Simulation summary

TiO₂(B) (C2/m), +1% uniaxial strain parallel to [100] / CHGNet 0.3.0 (machine-learned potential) / cell volume per atom: 12 Å3/atom [observed: unstrained TiO2 (P42/mnm): volume = 10.41 Å³/atom (diffraction)]
C18H18Cl2N2O2 (P-1), -3% biaxial strain in the (010) plane / r2SCAN+rVV10 / cell volume per atom: 9 Å3/atom [observed: unstrained C18H18Cl2N2O2 (P-1): volume = 10.47 Å³/atom (295 K, diffraction)]
Sc₃CAs (Cmcm) / PBEsol / cell volume per atom: 17 Å3/atom
KFeO₃ (Pm-3m), parallel spin alignment / PBEsol / cell volume per atom: 11 Å3/atom
DyCuPb (P6₃mc) / PET-OMat-S (machine-learned potential) / cell volume per atom: 23 Å3/atom
Pb4SSe3 (Cmmm) / SOGGA / cell volume per atom: 27 Å3/atom
InAl3NAs3 (Pmm2) / GFN1-xTB (tight binding) / cell volume per atom: 20 Å3/atom
L10 PdAu / EAM (force field) / cell volume per atom: 16 Å3/atom
Mg₆MnAs₂ (P-62m), +0.75% uniaxial strain parallel to [0001] / TPSS / cell volume per atom: 20 Å3/atom
MnGaGe (P4/nmm), ferromagnetic (001) sheets with alternating magnetization / PBEsol / cell volume per atom: 15 Å3/atom
MgRh₄CoGa₂ (P4/mmm) / r²SCAN / cell volume per atom: 14 Å3/atom
Zr4HfAlN6 (C2/m), +0.5% biaxial strain in the (001) plane / PBEsol / cell volume per atom: 13 Å3/atom
Pd₃Ni₂GeSi₄ (Amm2) / PBEsol / cell volume per atom: 14 Å3/atom
Ba₂VO₃ (C2/m) / PET-OMat-S (machine-learned potential) / cell volume per atom: 17 Å3/atom
AgCu4PtSn2 (Pmm2) / PET-OMat-S (machine-learned potential) / cell volume per atom: 16 Å3/atom
SrNbNO2 (P4/mmm) / r²SCAN / cell volume per atom: 13 Å3/atom
BaBe2MgB2O6F2 (P-3) / PBEsol / cell volume per atom: 10 Å3/atom
KNaPH (P3m1), +3% uniaxial strain along [11-20] / PET-OMat-S (machine-learned potential) / cell volume per atom: 24 Å3/atom
HfTa2Rh3Zn6 (Cmm2) / PET-OMat-S (machine-learned potential) / cell volume per atom: 16 Å3/atom
CaZn₂O₃ (Immm) / PBEsol / cell volume per atom: 11 Å3/atom
CoPdSi₂ (Pmc2₁) / MACE-MPA-0 (machine-learned potential) / cell volume per atom: 13 Å3/atom
YFeGa (P4/nmm) / MS0 / cell volume per atom: 19 Å3/atom
cubic Nb₃Sn, +0.8% uniaxial strain parallel to [001] / PBEsol / cell volume per atom: 18 Å3/atom [observed: unstrained Nb3Sn (Pm-3n): volume = 18.42 Å³/atom (diffraction)]
InGaS₃ (Cmc2₁) / rev-vdW-DF2 / cell volume per atom: 23 Å3/atom